- ZrNbCSi (space group R3m): PET-OMat-S (machine-learned potential) (remark: without LO-TO splitting) highest phonon wavenumber at q = 0 (without LO–TO splitting) 593 cm-1
- ScTi2BiO6 (space group R3), on the lattice of ScAl2BiO6: LAK density of states within about 0.2 eV of the Fermi energy 0.379 states/eV per atom, degree of spin polarisation around E<sub>F</sub> 94.30 %, largest on-site spin moment 0.730 Bohr magnetons
- trigonal Te (space group P3<sub>1</sub>21), ε<sub>biax</sub> = +2% in the (0001) plane: MACE-MPA-0+D3(BJ) (machine-learned potential) (remark: doubtful: it relaxed to a cell whose proportions differ from the given one's by over 8%) E<sub>strain</sub> 1.905 meV/atom, mean biaxial stress (tension positive) 0.413 GPa
- KTaO3 (space group Pm-3m), -3.6% biaxial strain in the (001) plane, other dimensions held: DFT-HSE06 calculated minimum vertical band gap 3.726 eV [measured: unstrained KTaO3 (Pm-3m): smallest direct gap = 4.35 eV (single crystal, spectroscopic ellipsometry)]
- ScGaAl<sub>2</sub>P<sub>4</sub> (space group P4/mmm), ε<sub>biax</sub> = +2% in the (001) plane: GFN1-xTB (tight binding) V/N 17.6 Å^3/atom
- Sr2Ni2Sn (space group C2/c): DFT-PBE V/N 23.8 Å^3/atom
- ZrGeSn<sub>2</sub>S<sub>4</sub>Se<sub>4</sub> (space group P3m1): LAK (remark: doubtful: it includes the strain energy of another functional's geometry) ΔE<sub>f</sub> -0.62 eV atom⁻¹
- Co<sub>4</sub>GeSi<sub>3</sub> (space group R3): PET-OMat-S (machine-learned potential) V/N 11.3 Å^3/atom
- CaH<sub>2</sub>O<sub>2</sub>, atomically thin sheet, biaxial strain ε<sub>∥</sub> = -3%: DFT-r2SCAN calculated bandgap energy 4.45 eV
- SrAgSF (space group P4/nmm): HSE06@PBE calculated bandgap energy 2.31 eV
- HfTi2VO8 (space group Cmmm), -0.8% biaxial strain in the (010) plane: PET-OMat-S (machine-learned potential) E<sub>strain</sub> 2.531 meV/atom, mean biaxial stress (tension positive) -4.684 GPa
- MgZn<sub>3</sub>SSe<sub>3</sub> (space group Pm), ε<sub>biax</sub> = -2% in the (001) plane: DFT-r2SCAN conduction-band effective mass 0.16 m₀